Computed values

[HSE06+D3(BJ)] HfTiSSe3 [P3m1], As_Se center (site 6 of 6), 1 in every 18 substituted: density of electronic states g(E) within roughly 0.4 eV on either side of the Fermi level = 0.143 states/eV per atom
[DFT-HSE06] Al2Nb2C3 [C2/m]: calculated energy band gap = 0.00 eV
[DFT-HSE06] rock salt GaN [Fm-3m], Cl_N center, 1 in every 27 substituted: calculated width of the largest electronic gap close to EF = 1.386 eV [measured: undoped GaN (wurtzite, P63mc): band gap = 3.4 eV (optical)]
[DFT-HSE06] PdCu [R-3m]: density of electronic states g(E) within roughly 0.4 eV on either side of the Fermi level = 0.304 states/eV per atom